Simulation summary

When vacancy-ordered double perovskite cesium hafnium chloride(111) surface (6.0 Å film) is calculated with HSE06@PBE, the CBM depth below vacuum is 1.90 eV. We ran DFT (PBE) on ordered CdS0.2Te0.8(11-20) surface (space group R3m, no. 160) (6.9 Å film) and found that its theoretical direct band gap is 1.444 eV. We ran DFT (PBEsol) on Na3SbO4 (space group P2/c) and found that its cell volume per atom is 12.3 Å3/atom. Measurements on Na3SbO4 (P2/c) find a volume of 12.21 Å³/atom (diffraction). We ran PBE+D3(BJ) on a sheet of W2Se3Te (space group C2/m) (1 layer) and found that its ΔEf is -0.30 eV/atom. When a neutral Se-on-Te antisite (3-fold site) in ZrMoSe2Te2 (space group Pm) (24-atom cell, from the pure elements) is calculated with rSCAN (remark: doubtful: it includes the strain energy of another functional's geometry), the ΔEf is -0.70 eV. We ran PBE+U on ordered Hf0.5Ti0.5O2(100) surface (space group C2/m, no. 12) (6.1 Å film) and found that its ionization potential is 5.25 eV. When a neutral missing hydrogen atom (site 1 of 2) in H4 Mg3 O5 (space group P-3m1, no. 164) (48-atom cell) is calculated with PBE+D3, the theoretical max. energy gap near EF is 3.876 eV and the theoretical E_gap (HOMO-LUMO) is 0.189 eV. We ran DFT (PBEsol) on As1 Ir1 Sc1 (space group P31m, no. 157) and found that its a-axis length is 6.476 angstrom and its c is 3.993 angstrom.